LDA gives Cu an average band velocity magnitude at EF of 11.11 10⁵ m/s.

PBE predicts that Ru2Cu5Al5 (R3) (biaxial ε∥ = -1%, (0001) plane) has a mean atomic volume of 13.4 Å^3/atom.

r2SCAN gives In5N2P3 (Cm) a mean atomic volume of 21.5 Å^3/atom.

r2SCAN predicts that Hf2N2Se (P-3m1) (on the lattice of Hf2N2S) has a mean nearest-neighbour (NN) spacing of 2.247 Å and a mean Se-site bond distance (CN = 12) of 2.975 Å.

PW91 gives MnCoNi2 (Pmmm) (-1% axial strain in the [001] direction) a calculated bandgap of 0.00 eV.

PET-OMat-S (machine-learned potential) gives AlBi2FeO6 (C2/m) a mean atomic volume of 12.0 Å^3/atom.

PBE gives KNbO3 (Amm2) (started as Amm2) a formation energy of -2.62 eV/atom. When KNbO3 (Amm2) is measured, the formation enthalpy is -1336 kJ/mol, or -2.769 eV/atom (orthorhombic perovskite, powder, 298 K, oxide melt solution calorimetry with thermochemical cycle).

PBE+D3 gives Si3CO8 (C2) an electron band mass of 0.65 m0.